Ge1 Si7 (space group #8), +1.6% biaxial strain parallel to (010) by MACE-MPA-0 (machine-learned potential) → atomic volume 21.2 Å3/atom
kesterite Cu2ZnSnSe4 (space group I-4) by PET-MAD-S 1.6 (machine-learned potential) → atomic volume 23.2 Å3/atom [experiment: Cu2ZnSnSe4 (I-42m): volume = 22.93 Å³/atom (diffraction)]
Al3 Co2 Fe2 Si1 (space group #123), -1% [001] uniaxial strain by DFT-PBEsol → atomic volume 11.1 Å3/atom
Ir6 Ti1 V1 (space group #187), pressure: 20 GPa by DFT (LDA) → atomic volume 13.0 Å3/atom
Ba1 O8 P2 Se1 (space group #12) by BEEF-vdW → atomic volume 14.5 Å3/atom
AsSb (space group P63mc) by r2SCAN+rVV10 → atomic volume 31.5 Å3/atom [experiment: AsSb (R-3m): volume = 25.35 Å³/atom (diffraction)]
In3B3N4As2 (space group Amm2) by r2SCAN+D3(BJ) → atomic volume 16.5 Å3/atom
In2 Li2 S1 Te3 (space group #5) by PET-OMAD-S (machine-learned potential) → atomic volume 29.5 Å3/atom
Ga3AlN3P (space group R3m) by DFT-HSE06 → atomic volume 13.1 Å3/atom
Ba3 Mg2 O14 Si4 Sr1 (space group #8) by DFT-HSE06 → atomic volume 14.9 Å3/atom
H1 Mg1 Ra1 Sb1 (space group #156) by PET-MAD-S 1.6 (machine-learned potential) → atomic volume 28.0 Å3/atom
Ca1 Hf2 O6 Sr1 (space group #123) by MS2 → atomic volume 13.6 Å3/atom